Computed values

We ran PBE on CrAu4 [I4/m] (+0.5% uniaxial strain along [100]) and found that its average volume per atom is 17.4 Å³ per atom.
When LiAlSn2O6 [Pmm2] is calculated with rigid-ion Morse (force field), the average volume per atom is 11.9 Å³ per atom.
When LaGdO3 [P3m1] is calculated with r²SCAN, the average volume per atom is 15.3 Å³ per atom.
When Sr2NbSnO6 [Fm-3m] is calculated with MACE-MPA-0 (machine-learned potential), the average volume per atom is 13.9 Å³ per atom.
When ordered Si0.5Ge0.5 [P3m1] (at p = 4 GPa) is calculated with RPBE, the average volume per atom is 21.4 Å³ per atom.
We ran SevenNet-l3i5 (machine-learned potential) on ordered Ge0.5Sn0.5O2 [Cmmm] (under uniaxial strain of -1.5% in the [010] direction) and found that its average volume per atom is 11.0 Å³ per atom.
We ran rigid-ion Morse (force field) on t-ZrO2 (under uniaxial strain of +1% in the [001] direction) (remark: doubtful) and found that its average volume per atom is 11.1 Å³ per atom. Measurements on unstrained ZrO2 (P42/nmc) find a volume of 11.16 Å³/atom (diffraction).
When ordered Ga4P2.5Sb0.5Bi [R3m] is calculated with PW91, the average volume per atom is 25.3 Å³ per atom.